r²SCAN predicts that Li4Cl3Br (C2/m) (+2.4% biaxial strain in the (010) plane) (remark: doubtful) has a hole mass (harmonic mean over directions) of 1.013 m_e.
As measured, unstrained GaP (F-43m) has a volume of 20.24 Å³/atom (diffraction). r2SCAN+D4 gives zinc-blende GaP (F4̄3m, cubic) ((001) in-plane biaxial strain of -3%) a volume of 19 Å³ per atom.
rigid-ion Morse (force field) predicts that BaSrZr₂O₆ (Fm3̄m, cubic) ((111) in-plane biaxial strain of -0.8%) has a volume of 14 Å³ per atom.
PBEsol gives K₄ZnP₂ (R3̄m, rhombohedral) ((0001) in-plane biaxial strain of +1.5%) a theoretical smallest direct gap of 1.015 eV.
WC predicts that MnP-type FeAs (remark: doubtful) has a density of states within about 0.2 eV of the Fermi level of 0.285 states/eV per atom.
MACE-MPA-0 (machine-learned potential) predicts that Ru₄CoNiAl₆ (Cmmm, orthorhombic) ((001) in-plane biaxial strain of +2%) has an energy relative to the unstrained cell of 11.01 meV/atom and a mean in-plane stress, positive in tension of 6.593 GPa.
GLLB-SC predicts that In₃GaTeSe₃ (P3m1, trigonal) has a theoretical band gap of 0.6 eV.
Experimentally, unstrained CaMgSi2O6 (C2/c) has a volume of 10.98 Å³/atom (diffraction). LDA gives CaMgSi₂O₆ diopside ((001) in-plane biaxial strain of -1%) a volume of 10 Å³ per atom.
PBEsol predicts that Sr₃Ir₂O₇ (Ccce, orthorhombic) (uniaxial strain ∥ [100]: -2%) has a volume of 13 Å³ per atom.
Measurements on unstrained SiO2 (quartz, P3121) find a band gap of 9.0 eV (approximate). GLLB-SC predicts that alpha-quartz SiO2 (P3221) (+2% biaxial strain in the (0001) plane) has a theoretical band gap of 9.7 eV.
Measurements on CoSi2 (Fm-3m) find a volume of 12.87 Å³/atom (diffraction). PBEsol predicts that fluorite-type CoSi2 (Fm-3m) has a volume of 12 Å³ per atom.
PBEsol predicts that β-Li2SO4 (P21/c) (-1.5% uniaxial strain along [010]) (remark: doubtful) has a hole mass (harmonic mean over directions) of 5.986 m_e.
LDA predicts that TiSe₂ (Fm3̄m, cubic) (at a pressure of 2 GPa) (remark: doubtful: it includes the strain energy of another functional's geometry) has an enthalpy relative to the P42/nmc structure of 49.78 meV/atom.
WC predicts that Ta₂NbP₃ (Ima2, orthorhombic) (remark: doubtful) has a density of states within about 0.4 eV of the Fermi level of 0.371 states/eV per atom.
Experimentally, Ga2AlN3 (alloy, P63mc) has a band gap of 4.09 eV (film, photoluminescence peak). HSE06@PBE gives Ga2AlN3 (P3m1) a theoretical band gap of 3.8 eV.
PET-OMat-S (machine-learned potential) gives Sr₃Zr₃In₂N₂ (P4̄m2, tetragonal) ((001) in-plane biaxial strain of +2.4%) an energy relative to the unstrained cell of 10.34 meV/atom and a mean in-plane stress, positive in tension of 2.890 GPa.